Calculations on tetragonal CsNaMnTe$_{2}$ (space group No. 119) with PBEsol yield a magnetization M of 1.00 μ_B/atom. Calculations on trigonal TiPt$_{2}$S$_{3}$Se$_{3}$ (space group No. 156) with HISS yield a computed band gap E$_{g}$ of 0.99 eV. With HSE06, we obtain for rhombohedral YScAl$_{2}$N$_{4}$ (space group No. 160) (-0.8% equibiaxial strain in (10$\bar{1}$0)) a computed band gap E$_{g}$ of 1.26 eV. With HSEsol, we obtain for NaCaCdSb (space group F-43m) a volume per atom of 26.6 Å^3/atom. Calculations on tetragonal ordered SrS$_{0.5}$Se$_{0.5}$ (space group No. 123) with DD-r2SCANH yield a computed lowest direct band-gap energy E$_{dir}$ of 3.909 eV. With r2SCAN, we obtain for Cd2SnO4 (space group Pbam) (+2.25% uniaxial strain along [001]) (remark: without LO-TO splitting) a highest-frequency Γ mode without LO–TO splitting of 606 1/cm. With LDA, we obtain for orthorhombic YAgTe$_{2}$ (space group No. 19) a harmonic average of the effective mass of holes over crystal directions of 0.411 m_e. Calculations on trigonal Ca$_{2}$GeTe$_{3}$ (space group No. 164) with PET-OMAD-S (machine-learned potential) yield a volume per atom of 29.6 Å^3/atom. Calculations on hexagonal RhRu$_{3}$ (space group No. 194) with PBEsol yield a computed band gap E$_{g}$ of 0.00 eV. Calculations on monoclinic K$_{2}$CdBr$_{4}$ (space group No. 12) with PBEsol yield a volume per atom of 30.9 Å^3/atom. Calculations on SrZn2 (space group Cmmm) with LDA (remark: doubtful: the cell's symmetry or starting geometry may have kept it from a lower structure) yield an electronic density of states near the Fermi level (within about 0.4 eV) of 0.705 states/eV per atom. Calculations on Au3PSe4 (space group Pmn21) with HSE06 (remark: without LO-TO splitting) yield a highest-frequency Γ mode without LO–TO splitting of 426 1/cm. With LDA, we obtain for rhombohedral B$_{4}$PAsSb$_{2}$ (space group No. 160) a harmonic average of the effective mass of holes over crystal directions of 0.242 m_e. With HSE06, we obtain for orthorhombic La$_{2}$In$_{3}$AgS$_{8}$ (space group No. 44) a formation enthalpy of -1.16 eV/atom. Calculations on Ba2Mn2Ni2SbAs3 (space group C2) with SevenNet-l3i5 (machine-learned potential) yield a volume per atom of 22.1 Å^3/atom. Calculations on CuAu-ordered CuInS2 (space group P-4m2) with LDA yield a bulk modulus K of 85 GPa. In the lab, CuInS2 (I-42d) shows a bulk modulus of 75 GPa. Calculations on CdZn3S3Te (space group P3m1) (at 2 GPa) with Stillinger-Weber (force field) yield a lowest zone-centre optic mode frequency (negative when imaginary) of 58.41 1/cm. With r2SCAN, we obtain for Cd2TiSe2S2 (space group Fmm2) a harmonic average of the effective mass of holes over crystal directions of 0.892 m_e. With PBEsol, we obtain for rhombohedral MgScS$_{2}$ (space group No. 166) an electronic density of states near the Fermi level (within about 0.2 eV) of 0.416 states/eV per atom, a mean carrier speed at the Fermi energy of 4.696 10⁵ m/s, a G$_{Hill}$ of 57.35 GPa, a VRH Young's modulus of 142.1 GPa, an elastic stiffness coefficient c$_{11}$ of 165.4 GPa and an elastic stiffness coefficient c$_{12}$ of 48.71 GPa. Calculations on rhombohedral ordered InP$_{0.5}$Sb$_{0.5}$ (space group No. 160) (1.5 GPa) with r2SCAN yield a unit-cell edge length a of 4.362 Å, a lattice parameter c of 21.50 Å, a density of 5.377 g/cm³, a mean nearest-neighbour (NN) spacing of 2.611 Å, a shortest Sb–neighbor distance in the first coordination shell of 2.743 Å and a maximum first-shell bond length around antimony of 2.805 Å. Calculations on trigonal MnAl$_{2}$Pd$_{9}$ (space group No. 164) with BEEF-vdW yield a volume per atom of 15.3 Å^3/atom. Calculations on Cs4I3F (space group Pm-3m) with PBEsol yield an average electronic part of the relative permittivity of 2.685, an isotropically averaged refractive index n(λ → ∞) of 1.639 and a birefringence (n$_{e}$ − n$_{o}$) of 0.000. Calculations on hexagonal La$_{3}$CuAl$_{3}$Si$_{2}$ (space group No. 189) with HSE03 yield a computed band gap E$_{g}$ of 0.00 eV. Calculations on Ti6ZnSb2 (space group P-62m) with HISS+SOC yield a computed band gap E$_{g}$ of 0.00 eV.